Simulation summary

r2SCAN+D3(BJ)+SOC gives the (11-20) surface plane of GaIn2NSb2 in #156 (6.2 Å slab) a theoretical E_g of 0.32 eV.

HSE06 gives the (101) surface plane of tetragonal triuranium silicide (9.7 Å slab) a theoretical E_g of 0.00 eV. When bulk U3Si (I4/mcm) is measured, the band gap is 0 eV (metallic, no gap).

HSE06+D3 predicts that an ultrathin sheet of Mo2S3Se in #26 (2-layer stack) has a theoretical E_g of 1.70 eV. Experimentally, Mo2S3Se (alloy, P63/mmc) has an optical gap of 1.79 eV (1 layer, photoluminescence).

HISS predicts that the (11-20) surface plane of NiSrTeO6 in #149 (5.0 Å slab) has a theoretical E_g of 4.11 eV.

HSE12s predicts that Nb2TiGe in #63 has a theoretical E_g of 0.00 eV.

SCAN predicts that TaGe in #216 has a theoretical E_g of 0.00 eV.

r²SCAN predicts that SrMgAg2Zn in C2 has a theoretical E_g of 0.00 eV.

r²SCAN predicts that Y6CoSb2 in P-62m has a theoretical E_g of 0.00 eV.

HISS gives the (100) surface plane of Pd2NpGe2 in #139 (4.1 Å slab) a theoretical E_g of 0.00 eV.

PBEsol gives Sr4Ga2SiGeN2 in Pm a theoretical E_g of 0.00 eV.

HISS predicts that a (010)-cut slab of LaAcS4 (~8 Å thick, indexed on the ordered crystal's axes, outermost Ac replaced by Sc) has a theoretical E_g of 2.46 eV.

DD-PBE0 gives AlAgSSe in #9 a theoretical E_g of 2.65 eV.